Computed values

compound & symmetry & system & theory & result & measured \\
\hline
Cu3Au-type Ir$_{3}$V & - & - & r2SCAN meta-GGA & shear modulus 234 GPa; Young's modulus 574 GPa & - \\
CuAu-ordered GaAlAs2 & P-4m2 & wavelength: 589 & HSE06 with independent particles, at long wavelengths & long-wave refractive index by independent particles on HSE06's bands 2.97; long-wave birefringence by independent particles on HSE06's bands 0.002 & - \\
Ag$_{3}$Au$_{5}$ & Cmmm & - & r2SCAN, with independent particles & film's extinction coefficient k at 193 nm 1.20; film's refractive index n at 193 nm 1.37 & - \\
SrY2O2 & I4/mmm & (103) surface & r2SCAN+rVV10 & work function 2.8 eV & - \\
Se$_{3}$Y$_{4}$Zn(100) surface & I4/mmm & - & r2SCAN meta-GGA & work function 3.1 eV & - \\
Bi3AsTe2 & C2/c & - & r2SCAN+rVV10 & width of the hyperbolic range of photon energy 0.00 eV; chroma C* 1; lightness L* 93.1; redness a* 0.00; yellowness b* 0.0; least plasma energy over polarisations 4.32 eV & - \\
ScCoGa3 & Pm-3m & - & r2SCAN meta-GGA & energy of formation -0.5 eV per atom & - \\
CdO$_{6}$Sb$_{2}$ & P-31m & - & Boltzmann equation in r2SCAN & share of the lattice thermal conductivity that is tunnelling between modes at 300 K by the Boltzmann equation in r2SCAN 2.10 %; ratio of the best direction's lattice thermal conductivity to the worst's at 300 K by the Boltzmann equation in r2SCAN 2.02; lattice thermal conductivity in its worst direction at 300 K by the Boltzmann equation in r2SCAN 5.78 W/(m K); mean width of the phonons, as a share of their frequency, at 300 K by the Boltzmann equation in r2SCAN 1.05 %; mean lattice thermal conductivity in r2SCAN at 300 K 9.71 W/(m K) & - \\
cerium monosulfide & Fm-3m & - & r2SCAN meta-GGA & net moment 0.0 μB per atom & - \\
InNaSe$_{2}$ & R-3m & temperature: 300, carriers: electrons, doping: 19 & phonons at Γ and the response to a field (r2SCAN+rVV10) & static permittivity, as AMSET was given it 15.3; polar phonon's effective energy 27 meV & - \\
chalcopyrite copper gallium telluride & - & temperature: 300 & Boltzmann equation in the hybrid HSE06 & mean lattice thermal conductivity at 300 K by the Boltzmann equation in HSE06 9.92 W/(m K); lattice thermal conductivity in its worst direction at 300 K by the Boltzmann equation in HSE06 9.75 W/(m K); ratio of the best direction's lattice thermal conductivity to the worst's at 300 K by the Boltzmann equation in HSE06 1.05; mean width of the phonons, as a share of their frequency, at 300 K by the Boltzmann equation in HSE06 1.10 %; share of the lattice thermal conductivity that is tunnelling between modes at 300 K by the Boltzmann equation in HSE06 1.00 % & thermal conductivity 8 W/(m K) (polycrystal, 295 K, laser flash with Dulong-Petit heat capacity) \\
B$_{2}$Co$_{13}$Y$_{3}$ & P6/mmm & - & r2SCAN meta-GGA & energy of formation -0.2 eV per atom & - \\